Simulation summary

* ordered Si0.5Ge0.5 (space group F-43m, #216), fixed SiSn cell: PET-MAD-S 1.6 (machine-learned potential) (remark: without LO-TO splitting) highest zone-center phonon frequency 318 cm⁻¹ [experimental value: Si0.5Ge0.5 (diamond-type random alloy, Fd-3m): highest zone-centre phonon 490 cm⁻¹ (film, 300 K, Raman scattering)]
* rhombohedral antimony selenide: MACE-MPA-0+D3(BJ) (machine-learned potential) volume 26.1 Å³ per atom [experimental value: Sb2Se3 (Pnma): volume 26.92 Å³/atom (diffraction)]
* W2Mo2S7Se, atomically thin sheet, isotropic in-plane strain of +2%: GGA-PBEsol hole mass (harmonic mean over directions) 2.000 m_e
* Sc3AlGe (space group Pm-3m, #221): DFT-LDA formation energy -0.15 eV per atom
* silica (space group Ima2, #46), +2% [100] uniaxial strain, lateral dimensions fixed: HSE06@PBE calculated band gap 7.41 eV [experimental value: unstrained SiO2 (phase not stated): band gap 9.0 eV (300 K)]
* Fe2PtNi (space group Pmmm, #47): DFT-LDA net magnetic moment 1.58 μB per atom
* Fe6CoPd (space group Amm2, #38): GGA-PBEsol volume 11.7 Å³ per atom
* SrWO4 (space group I41/amd): HSE06@PBE calculated smallest direct gap 6.315 eV